DFT results

| compound | space group | system | functional | remark | mean atomic volume [Å^3/atom] | observed |
|---|---|---|---|---|---|---|
| rhombohedral W₄Cr | #166 | -2% biaxial strain parallel to (11-20) | DFT (PBE) | - | 15.0 | - |
| L10 PtNi | #123 | pressurized to 8 GPa | AM05 | - | 12.3 | - |
| trigonal ZnSe₂ | #164 | - | revPBE+D3(BJ) | - | 19.1 | - |
| monoclinic TiRu₂IrO₈ | #10 | +0.8% uniaxial strain parallel to [100] | vdW-DF2 | - | 11.4 | - |
| monoclinic Hf₃NbO₈ | #10 | - | DFT (r2SCAN) | - | 12.3 | - |
| tetragonal Sc₃In₂N₅ | #139 | +1% biaxial strain parallel to (001) | DFT (PBE) | - | 12.3 | - |
| tetragonal KFe₂As₂ | #139 | -1% uniaxial strain parallel to [100] | SevenNet-0 (machine-learned potential) | - | 19.9 | - |
| zinc-blende ZnS | F-43m | - | CHGNet 0.3.0 (machine-learned potential) | - | 20.2 | volume 19.78 Å³/atom (diffraction) |
| monoclinic GaAl₆P₇ | #8 | -1% biaxial strain parallel to (010) | MACE-MPA-0+D3(BJ) (machine-learned potential) | - | 19.9 | - |
| EuNi4C | P6/mmm | - | PBE+U | - | 12.8 | - |
| CdHgSe2 | P-4m2 | - | DFT (PBEsol) | - | 28.6 | - |
| hexagonal Rb₂CdHfSe₄ | #187 | -0.75% biaxial strain parallel to (0001) | PET-OMAD-S (machine-learned potential) | - | 33.3 | - |
| orthorhombic TiNbO₄ | #29 | -3.6% biaxial strain parallel to (100) | DFT (r2SCAN) | doubtful | 11.2 | - |
| Pb2ZrSnO6 | P4/mmm | - | DFT (LDA) | - | 13.5 | - |
| CoNi4Si10 | C2/m | +0.5% biaxial strain in the (001) plane | DFT (PBE) | - | 13.3 | - |
| cinnabar-type HgTe | - | - | DFT (PBEsol) | - | 29.9 | HgTe (F-43m): volume 34.01 Å³/atom (diffraction) |
| hexagonal Pt₂Si | #194 | - | PET-OMat-S (machine-learned potential) | - | 15.2 | Pt2Si (I4/mmm): volume 15.49 Å³/atom (diffraction) |
| tetragonal Sr₂HgH₆ | #139 | - | DFT (r2SCAN) | - | 13.0 | - |
| MnCo | Pm-3m | - | DFT (LDA) | - | 10.8 | - |
| FePO4 | Cmcm | no spin | DFT (r2SCAN) | - | 9.6 | FePO4 (P3121): volume 13.62 Å³/atom (173 K, diffraction) |
| monoclinic Mo₄SeS₇ | #8 | +2.25% biaxial strain parallel to (001) | MACE-MPA-0+D3(BJ) (machine-learned potential) | doubtful: this method may have relaxed the cell to another structure than the given one | 18.1 | - |
| hexagonal CoSi | #194 | - | DFT (PBE) | - | 12.4 | - |
| PtAgCuAl | Pmmm | - | PET-OMat-S (machine-learned potential) | - | 14.7 | - |
| 2H-Au | - | - | EAM (force field) | - | 17.0 | volume 17.77 Å³/atom (diffraction) |
| BeZn3S4 | P3m1 | - | DFT (PBEsol) | - | 18.0 | - |
| Al4NAsSb2 | R3m | - | DFT (LDA) | - | 22.0 | - |
| cubic Cu₄OS | #215 | +2% uniaxial strain parallel to [111] | PET-OMAD-S+D3(BJ) (machine-learned potential) | - | 15.0 | - |
| trigonal Al₂GaNP₂ | #156 | - | RPBE | - | 18.1 | - |
| trigonal ZrSi₅C₆ | #156 | - | DFT (PBEsol) | - | 11.3 | - |
| cubic In | #225 | - | DFT (LDA) | - | 24.3 | In (I4/mmm): volume 25.49 Å³/atom (diffraction) |
| tetragonal K₂CuBiF₆ | #123 | - | DFT (PBEsol) | - | 18.1 | - |
| orthorhombic LaTaO₄ | #36 | - | DFT (PBEsol) | - | 13.5 | volume 13.70 Å³/atom (diffraction) |